{"compound": "Mg2Ge3O8", "space_group": "#12", "method": "MACE-MPA-0+D3(BJ) (machine-learned potential)", "volume [Å³/atom]": 10.5}
{"compound": "cubic strontium titanium trioxide", "space_group": "#221", "method": "RPBE", "volume [Å³/atom]": 12.6, "experiment": "volume 11.91 Å³/atom (diffraction)"}
{"compound": "MoW4N5", "space_group": "#187", "system": "neutral N vacancy (V_N) (site 3 of 3), supercell size: 40 atoms, reference: pure elements", "method": "DFT (PBEsol)", "formation energy [eV]": 0.43}
{"compound": "In6Se3TeS2", "space_group": "#8", "method": "PBE+D3(BJ)", "volume [Å³/atom]": 29.4}
{"compound": "GeSb2Se4", "space_group": "#160", "system": "2D slab, 1L nanosheet", "method": "HSE06 hybrid DFT", "calculated band gap [eV]": 0.29}
{"compound": "Mg3SnSe4", "space_group": "Pm-3m", "method": "DFT-LDA", "density of states within about 0.4 eV of the Fermi level [states/eV per atom]": 0.085}
{"compound": "L11 PdPt (11-20)", "system": "t_film = 8.2 Å", "method": "DFT (PBEsol)", "surface energy [J/m2]": 2.22}
{"compound": "V2Hf2CN3 (010)", "space_group": "#12", "system": "t_film = 4.6 Å", "method": "r2SCAN meta-GGA", "work function [eV]": 3.57}